Calculated properties

According to PBE, ordered Ga0.8Al0.2Sb (R3m, rhombohedral) (remark: without LO-TO splitting) has a highest Γ-point phonon frequency of 310 cm-1.

According to PBE+D3, Ge_Ga in GaAlAsSb (Pmm2, orthorhombic) (1/8 substitution) (remark: doubtful: it includes the strain energy of another functional's geometry) has a substitutional energy of 0.94 eV.

At the PBEsol level, a neutral Ge vacancy (site 1 of 2) in GeSi4 (Cm) (30-atom cell) shows an average outward displacement of the defect's nearest neighbors of -0.393 Å and a maximum displacement of a host atom from its unrelaxed position of 0.645 Å.

According to SevenNet-l3i5 (machine-learned potential), RhCoAl2 (P4/mmm, tetragonal) has a heat of formation of -0.86 eV atom⁻¹.

According to SevenNet-0 (machine-learned potential), TaSi3C4 (11-20) (P3m1, trigonal) (6.3 Å thick film) has a surface energy γ of 2.34 J m-2.

At the PBEsol level, a (110) film of HfSnS4 (about 8 Å thick ({100} on the underlying cubic axes)) shows an ionisation energy of 6.18 eV.

At the PBE level, Ba2SrCdFe2O6 (C2/m, monoclinic) shows a crystal density of 5.983 g/cm³, an average nearest-neighbor distance ⟨dNN⟩ of 2.158 Å, a cell length a of 9.423 Å, a unit cell dimension b of 5.834 Å, a c-axis lattice parameter of 6.940 Å and a β angle of the conventional unit cell of 96.94 °.

At the optB88-vdW level, CaIn2Si2 (P4mm) shows a heat of formation of 0.09 eV atom⁻¹.

According to PBEsol, In substituting for Ge (next to 2 Ge and 2 Si) in Ge5Si (Cm) (under +1% of biaxial strain in the (001) plane, 1 in 25) has a cell length a of 6.912 Å, a unit cell dimension b of 12.09 Å, a c-axis lattice parameter of 4.036 Å, an average distance from the dopant site to its 4 nearest neighbors of 2.562 Å and a relative change in volume per atom of 0.788 %.

According to PBEsol, GaBAl2N2P2 (Pm, monoclinic) (remark: doubtful) has a mean high-frequency relative permittivity of 9.194 and a polarization-averaged long-wavelength refractive index of 3.032.

At the LDA level, Va_Si^{0} in ordered Sn0.5Si0.5O2 (Cmmm, orthorhombic) (+2% biaxial strain in the (001) plane ({001} in the parent tetragonal cell), 24-atom supercell) shows a calculated largest Eg near the Fermi energy of 1.793 eV and a calculated energy gap between occupied and unoccupied states of 0.000 eV.

At the LDA level, a nanosheet of Ti2S2Se (P-3m1, trigonal) (1L) (remark: doubtful) shows a density of states within about 0.2 eV of the Fermi energy of 0.694 states/eV per atom.

At the PBEsol level, As_Ge in WGeSi (I4mm, tetragonal) (1/9 substitution) shows a substitutional energy of 0.44 eV.

According to PBE+D3(BJ), a nanosheet of GaS (gallium(II) sulfide) (P-6m2, hexagonal) (1L) has an ionisation energy of 6.31 eV. Experimentally, GaS (P63/mmc) has an ionisation energy of 6.5 eV.

At the r2SCAN+D4 level, Sb substituting for Se in Rb5CuSe3 (P31m) (1 in 9) (remark: doubtful: it includes the strain energy of another functional's geometry) shows a substitutional energy of 2.38 eV.

At the PBEsol level, ThCr2Si2-type LaCo2P2 shows a cell length a of 3.671 Å and a c-axis lattice parameter of 11.40 Å. As measured, it has a = 3.814, c = 11.041 Å (tetragonal layered ThCr2Si2-type, powder, diffraction).

At the LDA level, SnSi2Ge3 (100) (I-4m2, tetragonal) (H-capped slab of thickness 4.1 Å) shows an E_vac − E_CBM of 3.12 eV.

According to HSE06@PBE, YNbO4 (P2/c) has a calculated largest Eg near the Fermi energy of 5.400 eV and a calculated energy gap between occupied and unoccupied states of 5.400 eV. When YNbO4 (C2/c) is measured, the band gap is 4.4 eV (transmittance).

According to revPBE, the (10-10) surface of MoIr (R-3m) (6.3 Å film) has an E_vac − EF of 4.03 eV.

According to HSE06, In4P2AsSb (Pm, monoclinic) has a calculated energy gap between occupied and unoccupied states of 0.086 eV.

According to PBEsol, the (11-20) surface of KO3Br (R3m) (15.1 Å film) has an E_vac − E_CBM of 2.37 eV.

At the PBEsol level, bcc indium (111) (15.1 Å thick film) (remark: doubtful: the k-mesh, or the interpolation on it, may be too coarse) shows an average nearest-neighbor distance ⟨dNN⟩ of 3.113 Å, a film thickness (nucleus to nucleus) of 13.03 Å and a closest atom–atom distance of 3.048 Å.

At the SCAN level, PbSn4Te5 (110) (I4/mmm, tetragonal) (6.4 Å thick film) shows a calculated direct gap Eg,dir of 0.638 eV.

At the PBEsol level, Mg substituting for Al in LiAlS2 (R3m) (1 in 7) (remark: doubtful: the moment doesn't fit the electron count, so bands are partly filled on this k-mesh) shows a net μ_spin per cell of 0.563 Bohr magnetons and a largest on-site spin moment of 0.116 Bohr magnetons.